Computed values

LDA+U gives YAgO2 in P63/mmc a volume of 15.7 Å³/atom. PET-OMat-S (machine-learned potential) gives tetragonal ordered In0.5Al0.5Zr3 in P4/mmm, #123 (remark: without LO-TO splitting) a maximum zone-center phonon frequency (no LO-TO splitting) of 250 1/cm. GGA-PBEsol predicts that triclinic In2Zn2Ag2Te3Se3 in P1, #1 has a bulk modulus K of 51 GPa. GGA-PBEsol predicts that cubic ScGd3C in Pm-3m, #221 (remark: without LO-TO splitting) has a maximum zone-center phonon frequency (no LO-TO splitting) of 247 1/cm. MACE-MPA-0 (machine-learned potential) predicts that orthorhombic Ta2CaO6 in Imm2, #44 (remark: without LO-TO splitting) has a maximum zone-center phonon frequency (no LO-TO splitting) of 918 1/cm. HISS gives orthorhombic Bi2Sc4AsTe in Cmmm, #65 a theoretical bandgap energy of 0.00 eV. r²SCAN predicts that Al2B3N5 in I-4m2 (at 2 GPa) has a unit-cell parameter a of 2.736 Å, a lattice parameter c of 20.04 Å, a density of 3.462 g/cm3, a mean NN distance of 1.678 Å, a minimum first-shell distance around N of 1.619 Å and a longest N–X distance (X = first-shell neighbor) of 1.814 Å. WC predicts that tetragonal Ta2LaGe2 in I4/mmm, #139 has a density of electronic states g(E) within roughly 0.2 eV on either side of the Fermi level of 0.339 states/eV per atom. optB88-vdW predicts that orthorhombic ZrSrO3 in Pnma, #62 (-1% isotropic strain within the (001) plane) has a theoretical bandgap energy of 3.83 eV. MS1 predicts that trigonal In3AgLa2 in P3m1, #156 (3 GPa) has a density of electronic states g(E) within roughly 0.2 eV on either side of the Fermi level of 0.181 states/eV per atom. vdW-DF-cx predicts that monoclinic Au2RbCs3As2 in Pm, #6 (remark: doubtful: it includes the strain energy of another functional's geometry) has an E_f of -0.50 eV/atom. PET-OMat-S (machine-learned potential) predicts that tetragonal Al2CuNiPt2Ti2 in P-4m2, #115 has a volume of 14.4 Å³/atom. OFR2 gives hexagonal IrLi in P-6m2, #187 a (ρλ)_c of 878.4 10⁻¹⁶ Ω m². OFR2 gives HfTaTi2N4 in Pmm2 an E_f of -1.74 eV/atom. GGA-PBEsol predicts that KBiSSe in R3m has a bulk modulus K of 39 GPa. GGA-PBEsol gives ZnTeO4 in P2/c a Voigt–Reuss–Hill shear modulus of 61.13 GPa, a Hill-averaged Young's modulus of 160.0 GPa, a Poisson's ratio (Hill) of 0.309, a polycrystalline longitudinal sound velocity of 5.896 km s⁻¹ and a v_t (polycrystal) of 3.102 km s⁻¹. GGA-PBEsol predicts that trigonal Co9TiTa2 in P-3m1, #164 (-3% isotropic strain within the (0001) plane) has a volume of 10.9 Å³/atom. LDA predicts that rhombohedral ZnPbSe2 in R3m, #160 has a frequency of the lowest Γ-point optical mode (negative values denote imaginary frequencies) of 37.01 1/cm. r²SCAN predicts that orthorhombic Lu4PbBaO8 in Amm2, #38 (+3% isotropic strain within the (001) plane) has a unit-cell parameter a of 11.56 Å, a unit-cell parameter b of 3.445 Å, a lattice parameter c of 10.73 Å, a density of 9.116 g/cm3, a mean NN distance of 2.273 Å and a minimum first-shell distance around Pb of 2.388 Å. r2SCAN+D3(BJ) gives rhombohedral AlIn3P3Sb in R3m, #160 (remark: doubtful: it includes the strain energy of another functional's geometry) an E_f of -0.33 eV/atom. HSE predicts that rhombohedral RhAcH6 in R-3m, #166 (-2% isotropic strain within the (0001) plane) has a theoretical bandgap energy of 3.10 eV. PBEsol+DMFT predicts that tetragonal Pd3Co in P4/mmm, #123 (-1% isotropic strain within the (001) plane) has a largest long-lived d-shell local moment in the paramagnetic state of 1.863 μB and a largest instantaneous d-shell magnetic moment of 2.003 μB. PET-MAD-S 1.6 (machine-learned potential) gives orthorhombic ordered AlP0.4Sb0.6 in Imm2, #44 a bulk modulus K of 60 GPa. rev-vdW-DF2 gives 1T-HfS2 in P-3m1 (+1% biaxial strain in the (0001) plane) a frequency of the lowest Γ-point optical mode (negative values denote imaginary frequencies) of 150.8 1/cm. r2SCAN+D3(BJ) gives zinc-blende MgSe in F-43m (+1.2% biaxial strain in the (111) plane) a strain-induced change in total energy of 2.139 meV per atom and a ⟨σ_∥⟩ (tension positive) of 1.093 GPa. MACE-MPA-0 (machine-learned potential) gives CdMg2S2O in Cm an E_f of -1.43 eV/atom. r²SCAN predicts that cubic CaMg3 in Fm-3m, #225 has a volume of 26.0 Å³/atom. r²SCAN predicts that monoclinic Sn4Cu3 in C2/m, #12 (+2.25% [100]/[010] shear strain) (remark: without LO-TO splitting) has a maximum zone-center phonon frequency (no LO-TO splitting) of 184 1/cm. r2SCAN+rVV10 predicts that monoclinic MoZnS4 in P2/c, #13 has an E_f of -0.53 eV/atom. HSE predicts that GeTiO4 in Cc (on the lattice of GeSiO4) has a theoretical bandgap energy of 6.03 eV. GGA-PBEsol predicts that tetragonal Sn4Sr in I4/mmm, #139 has a theoretical bandgap energy of 0.00 eV. As measured, Sn4Sr (Cmcm) has a band gap of 0 eV (a metal, no gap). r2SCAN+SOC predicts that tetragonal SnInZn2Ba in I-4m2, #119 (lattice fixed to that of BaAu2InSn) has a density of electronic states g(E) within roughly 0.2 eV on either side of the Fermi level of 0.371 states/eV per atom.